DFT results

Formula, Symmetry, Case, Theory, Remark, Result, lab value
Mg2ScSn, #123, -, PET-OMat-S (machine-learned potential), -, c44 44.45 GPa; ν_H 0.194; polycrystalline longitudinal sound velocity 5.152 km/s; polycrystalline shear wave velocity 3.174 km/s; θ_D from the mean sound velocity 372.7 K, -
κ-Co3AlC, Pm-3m, -, r²SCAN, -, enthalpy of formation -0.1 eV atom⁻¹, -
Sr4GeS5, #139, -, r²SCAN, -, lowest zone-center optical phonon frequency (negative if imaginary) -199.3 1/cm; mean electronic dielectric constant ε_∞ 6.583; direction-averaged n(0) 2.566, -
Rb2LiIrF6, #225, -, ωB97X, -, computed band gap E_g 10.1 eV, -
ordered Ga0.75Al0.25N, #215, under uniaxial strain of +1.6% in the [001] direction, HSE06, -, computed smallest direct gap 3.567 eV, "Ga0.75Al0.25N (alloy, P63mc): band gap 3.95 eV (film, 106 nm, 300 K, spectroscopic ellipsometry)"
MgLu2O4, Fd-3m, -, PBEsol, -, c44 77.77 GPa; ν_H 0.279; polycrystalline longitudinal sound velocity 5.392 km/s; polycrystalline shear wave velocity 2.987 km/s; θ_D from the mean sound velocity 416.9 K, -
TiPtS3Te, #156, -, r²SCAN+D3(BJ), -, lowest zone-center optical phonon frequency (negative if imaginary) 33.61 1/cm, -
B2NP, R3m, -, HSE06, -, average volume per atom 9 Å3/atom, -
Zn2CdHgS3Se, #38, -, HSE06, -, unit-cell edge length a 4.019 Å; b-axis length 8.082 Å; c 11.57 Å; calculated density 5.470 g/cc; average distance from each atom to its closest neighbor 2.429 Å; smallest first-neighbour distance of mercury 2.566 Å, -
LuZrPSe, #160, at the lattice parameters of ScZrPSe, SCAN+rVV10, -, density of states within about 0.2 eV of the Fermi energy 0.264 states/eV per atom; average electron speed at the Fermi level 3.632 10⁵ m/s, -
CsCl-type cobalt monosilicide, -, -, AM05, -, net spin moment 0.2 μ_B/atom, -
NaLiSn2Cl6, R3, -, r²SCAN, -, c13 4.77 GPa; c33 12.97 GPa; c44 5.21 GPa; ν_H 0.292; polycrystalline longitudinal sound velocity 2.423 km/s; polycrystalline shear wave velocity 1.312 km/s, -
Mn3N, #182, -, PBEsol+SOC, not the ground state, net spin moment 1.9 μ_B/atom, -
Mg2Cd2ZnTe5, Imm2, -, PBEsol, doubtful, mean electronic dielectric constant ε_∞ 7.383; isotropic average of the lattice thermal conductivity tensor at 300 K 4.039 W/(m K); orientation-averaged phonon thermal conductivity at 300 K for isotopically pure material 4.111 W/(m K); direction-averaged n(0) 2.717, -
AgCuAl, #9, -, PBEsol, -, unit-cell edge length a 8.041 Å; b-axis length 4.773 Å; c 5.337 Å; calculated density 7.728 g/cc; average distance from each atom to its closest neighbor 2.621 Å; lattice parameter β (conventional cell) 123.6 degrees, -
VRuPtPd, #47, at the lattice parameters of TaRuPtPd, HSE06, without LO-TO splitting, highest optical phonon frequency at Γ 204 1/cm, -
CuRh3, #139, -, HSE06, -, bulk elastic modulus 247 GPa, -
Ni5Si, #65, -, r²SCAN, -, unit-cell edge length a 3.498 Å; b-axis length 10.31 Å; c 3.477 Å; calculated density 8.516 g/cc; average distance from each atom to its closest neighbor 2.426 Å; Si–neighbour distance averaged over the 12 closest atoms 2.443 Å, -
InGaSSe, #156, +1.5% isotropic strain within the (0001) plane, r²SCAN+D3(BJ), -, unit-cell edge length a 3.856 Å; c 8.019 Å; calculated density 4.753 g/cc; average distance from each atom to its closest neighbor 2.512 Å; smallest first-neighbour distance of selenium 2.605 Å; distance from selenium to the furthest atom in its first coordination sphere 2.605 Å, -
Mg2ScAg, #216, -, r²SCAN, -, enthalpy of formation -0.2 eV atom⁻¹, -
Ag3SnF7, Cm, -, LDA, -, average volume per atom 13 Å3/atom, -
TiV2TaSi4, #25, -, PBEsol, -, bulk elastic modulus 176 GPa, -
La2S2HF, #187, -, SCAN, -, harmonic mean of the directional hole effective masses 1.036 mₑ, -
Ga2AsPSe6Te2, P1, -, PET-MAD-S 1.6 (machine-learned potential), doubtful: it relaxed to a cell whose proportions differ from the given one's by over 8%, G_Hill 11.85 GPa; E_Hill 29.62 GPa; highest Gamma-point phonon wavenumber of the calculated cell 401.7 1/cm; ν_H 0.249; polycrystalline longitudinal sound velocity 2.758 km/s; polycrystalline shear wave velocity 1.594 km/s, -